Simulation summary

- Cu4Te5Se [Pmmn, No. 59]: r2SCAN shear modulus 14 GPa, Young's modulus 38 GPa
- Lu3Ge2Si2 [Immm, No. 71]: r2SCAN shear modulus 52 GPa, Young's modulus 131 GPa
- Ag4Mn3O8 [R32, No. 155]: r2SCAN+U shear modulus 29 GPa, Young's modulus 80 GPa
- Cu2Ge [Pnma, No. 62]: r2SCAN shear modulus 24 GPa, Young's modulus 68 GPa
- Cu2O (cuprous oxide) [P6422, No. 181]: r2SCAN shear modulus 22 GPa, Young's modulus 61 GPa [measured: Cu2O (Pn-3m): Young's modulus = 30.12 GPa; Cu2O (cuprite, Pn-3m): shear modulus = 10.35 GPa]
- Lu3HfN4 [Pm-3m, No. 221]: PBEsol shear modulus 170 GPa, Young's modulus 402 GPa
- Li5Cr2V5O12 [P1, No. 1]: r2SCAN+U shear modulus 105 GPa, Young's modulus 256 GPa
- K2AgAu2 [Cmce]: r2SCAN+rVV10 shear modulus 17 GPa, Young's modulus 44 GPa
- Sc4N3 [C2/m]: r2SCAN shear modulus 113 GPa, Young's modulus 272 GPa
- SrAs [P-62m, No. 189]: r2SCAN shear modulus 27 GPa, Young's modulus 66 GPa
- AgSbS2 (silver antimony sulfide) [R-3, No. 148]: r2SCAN+rVV10 shear modulus 16 GPa, Young's modulus 41 GPa
- K2TlZn6Sc3O12 [C2/m, No. 12]: r2SCAN shear modulus 56 GPa, Young's modulus 146 GPa